| formula | symmetry | system | method | remark | result | lab value |
|---|---|---|---|---|---|---|
| famatinite Cu3SbS4 | I-42m | -1% uniaxial strain along [100] | HSE06 | - | V/N 19.7 Å³/atom | unstrained Cu3SbS4 (I-42m): volume = 19.49 Å³/atom (diffraction) |
| InPbSb₂ | R3̄m | - | HISS | - | N(E) within ~0.2 eV of E_F 0.463 states/eV per atom; ⟨v_F⟩ 9.644 10⁵ m/s | - |
| Cu₂ZnIn₂Se₂S₃ | Cm | - | r²SCAN | - | mean separation ⟨d⟩ between sulfur and its 4 closest neighbors 2.393 Å; mean separation ⟨d⟩ between selenium and its 4 closest neighbors 2.506 Å | - |
| ScPdAg | I4mm | - | HSE06 | - | N(E) within ~0.2 eV of E_F 0.493 states/eV per atom; ⟨v_F⟩ 5.264 10⁵ m/s | - |
| Hf₃CB₂ | I4/mmm | - | r²SCAN | - | ρλ product along [001] 9.752 10⁻¹⁶ Ω m² | - |
| CdMnSe₂ | Pmm2 | - | PBE0 | not the ground state | total magnetic moment per atom 1.25 μB per atom | - |
| sulfur(IV) oxide | P2₁2₁2₁ | pressurized to 8 GPa | r2SCAN+D3(BJ) | - | lowest zone-center optical phonon frequency (negative if imaginary) 101.1 1/cm | - |
| germanium oxide | I4₁/amd | - | r²SCAN | - | B_0 200 GPa | GeO2 (P42/mnm): bulk modulus = 247 GPa (powder, diamond-anvil X-ray diffraction) |
| Ga₄BAs₅ | I4̄ | - | PET-MAD-S 1.6 (machine-learned potential) | without LO-TO splitting | highest Γ-point phonon frequency 540 1/cm | - |
| GeAsSe | Pnna | -1.5% biaxial strain in the (001) plane | rVV10 | - | V/N 26.3 Å³/atom | unstrained GeAsSe (Pnna): volume = 24.94 Å³/atom (diffraction) |
| Rh2In2Sn | P-3m1 | - | PET-MAD-S 1.6 (machine-learned potential) | without LO-TO splitting | highest Γ-point phonon frequency 190 1/cm | - |
| Al₂VAsO₈ | F4̄3m | - | mBJ | - | hole effective mass (harmonic mean over directions) 1.966 mₑ | - |
| Cu₂SiS₃ | Imm2 | - | r²SCAN | - | theoretical density 3.990 g cm⁻³; ⟨d_NN⟩ 2.182 Å; unit cell dimension a 3.634 Å; unit-cell parameter b 10.92 Å; lattice parameter c 5.274 Å; mean bond length between the Si site and its 4 nearest neighbours 2.180 Å | Cu2SiS3 (hexagonal (wurtzite), P63mc): density = 3.81 g/cm³ (experimental, not X-ray) |
| Li4OBr2 | I4/mmm | - | r2SCAN+D3(BJ)-ATM | - | theoretical band-gap energy 5.52 eV | - |
| TiRhPdCu | Pmmm | using the ZrRhPdCu cell parameters | PBEsol | - | ⟨d_NN⟩ 2.677 Å; mean bond length between the Ti site and its 12 nearest neighbours 2.760 Å | - |
| KLi₂P | R3̄m | - | PET-OMat-S (machine-learned potential) | - | shear modulus (VRH average) 14.29 GPa; Hill-averaged Young's modulus 35.13 GPa; stiffness matrix element C11 77.60 GPa; stiffness matrix element C12 12.74 GPa; stiffness matrix element C13 0.32 GPa; stiffness matrix element C33 33.18 GPa | - |
| Ba₄BiTe₂Br | I4/mmm | - | r²SCAN | doubtful | electron effective mass m* 0.38 mₑ | - |
| 3R-tantalum(IV) selenide | - | pressurized to 2 GPa | rev-vdW-DF2 | - | N(E) within ~0.2 eV of E_F 0.805 states/eV per atom; ⟨v_F⟩ 2.751 10⁵ m/s | - |
| silicon(IV) selenide | I4̄2d | (001) plane strained biaxially by +3.6% | r²SCAN | - | E_strain 4.444 meV atom⁻¹; mean in-plane stress σ_∥ (positive = tensile) 0.785 GPa | - |
| Sc₂MnNbO₇ | Cm | - | r²SCAN | - | V/N 13.5 Å³/atom | - |
| YScIn₂N₄ | C2/m | - | HSE06 | - | theoretical E_g (direct) 3.136 eV | - |
| Sc₂PS | P4/mmm | - | LDA | - | V/N 17.1 Å³/atom | - |
| TiNb₅N₆ | R32 | - | r²SCAN | - | V/N 10.7 Å³/atom | - |
| LiCaCoH₆ | F4̄3m | - | r²SCAN | - | low-frequency dielectric constant 12.1 | - |
| ordered Hf₀.₅Zr₁.₅Au | P4mm | - | PBEsol | - | N(E) within ~0.2 eV of E_F 0.501 states/eV per atom; shear modulus (VRH average) 50.28 GPa; Hill-averaged Young's modulus 134.2 GPa; stiffness matrix element C11 198.7 GPa; stiffness matrix element C12 86.17 GPa; stiffness matrix element C13 119.8 GPa | - |
| Hf₂Ti₂CN₃ | P3m1 | - | optB88-vdW | - | N(E) within ~0.2 eV of E_F 0.333 states/eV per atom | - |
| MgScS2 | R-3m | - | LDA | - | V/N 17.0 Å³/atom | - |
| MoNiAl₂ | Fm3̄m | ε_biax = +3% in the (001) plane, all other strains zero | LDA | doubtful | E_strain 26.80 meV atom⁻¹ | - |
| Hf₃MoC₂Si₂ | P3m1 | - | r2SCAN+rVV10 | - | N(E) within ~0.2 eV of E_F 0.314 states/eV per atom | - |
| Hf₂GaB₆ | P6/mmm | - | r²SCAN | - | e-ph resistivity at 300 K (I ∥ ab) 17.80 uOhm cm; c-axis resistivity due to electron-phonon scattering at 300 K 14.34 uOhm cm; electron-phonon mass enhancement parameter λ 0.525; electron mean free path (EMFP) at 300 K 8.499 nm | - |
| delafossite CuAlO2 | R-3m | +2% uniaxial strain along [0001] | r²SCAN | - | avg. transverse strain ε_T -0.396 % | - |
| YNaSTe | Cmmm | - | PBEsol | - | V/N 25.7 Å³/atom | - |